Simulation summary

In experiments on undoped K2SiF6 (Fm-3m), the optical gap is 9.6 eV (powder, 7.3 K, exciton peak in synchrotron VUV luminescence excitation spectrum).
Q: What does HSE06@PBE give for K-site Cs in cubic potassium hexafluorosilicate (substitution level 1/8)?
A: The calculated widest gap in the density of states around EF is 9.772 eV and the calculated HOMO-LUMO energy gap ΔEHL is 9.772 eV.

In experiments on GaN (P63mc), the band gap is 3.39 eV (300 K).
Task: estimate the revPBE result for alpha-gallium nitride.
Answer: calculated widest gap in the density of states around EF 1.749 eV and calculated HOMO-LUMO energy gap ΔEHL 1.749 eV

As measured, unstrained SiC (2H, P63mc) has a band gap of 3.3 eV (298 K, indirect, approximate).
Q: What does PBE0 give for 2H-SiC [P63mc] (under -0.75% of biaxial strain in the (0001) plane)?
A: The calculated widest gap in the density of states around EF is 3.791 eV and the calculated HOMO-LUMO energy gap ΔEHL is 3.791 eV.

Task: estimate the LDA (VWN) result for a neutral Hf-on-Sn antisite (site 2 of 2) in HfSn3O8 [Cmmm, no. 65] (calculated in a cell of 24 atoms).
Answer: calculated widest gap in the density of states around EF 1.881 eV and calculated HOMO-LUMO energy gap ΔEHL 1.881 eV

Task: estimate the PBEsol result for potassium tetrafluoronickelate(II) [Fmmm, no. 69] (remark: doubtful).
Answer: calculated widest gap in the density of states around EF 1.561 eV

Task: estimate the r²SCAN result for a neutral O interstitial in MgCdS2 [R-3m] (28-atom cell).
Answer: calculated widest gap in the density of states around EF 2.023 eV and calculated HOMO-LUMO energy gap ΔEHL 2.023 eV

Task: estimate the LDA result for a neutral vacancy on the Ba sublattice in Ba2SrTi3O9 [Pmm2, no. 25] (calculated in a cell of 30 atoms) (remark: doubtful: the moment doesn't fit the electron count, so bands are partly filled on this k-mesh).
Answer: calculated widest gap in the density of states around EF 1.995 eV and calculated HOMO-LUMO energy gap ΔEHL 0.000 eV

Task: estimate the LDA result for Sc5In2N7 [C2/m].
Answer: calculated widest gap in the density of states around EF 0.803 eV and calculated HOMO-LUMO energy gap ΔEHL 0.803 eV

Experiment gives undoped Sn3N4 (γ, spinel, Fd-3m) a band gap of 1.55 eV.
Task: estimate the HSEsol result for a neutral Sn vacancy in beta-Sn3N4 [P63/m] (28-atom cell).
Answer: calculated widest gap in the density of states around EF 0.634 eV, calculated HOMO-LUMO energy gap ΔEHL 0.634 eV, net spin magnetisation per cell 4 μ_B and maximum local spin moment 0.671 μ_B

Q: What does PBE give for ordered ZnSn0.5Si0.5O3 [R3, no. 146]?
A: The calculated widest gap in the density of states around EF is 2.128 eV and the calculated HOMO-LUMO energy gap ΔEHL is 2.128 eV.

In experiments on undoped Sr2GaSbO6 (B-site ordered tetragonal double perovskite, I4/m), the band gap is 3.83 eV (powder, 300 K, diffuse reflectance).
Q: What does r²SCAN give for a neutral O vacancy (4-fold site) in Sr2GaSbO6 [I4/m] (40-atom cell)?
A: The calculated widest gap in the density of states around EF is 1.931 eV and the calculated HOMO-LUMO energy gap ΔEHL is 1.931 eV.

As measured, undoped SrTiO3 (Pm-3m) has a band gap of 3.2 eV (bulk).
Task: estimate the SCAN result for the neutral H interstitial in cubic strontium titanate (calculated in a cell of 40 atoms) (remark: doubtful).
Answer: calculated widest gap in the density of states around EF 1.000 eV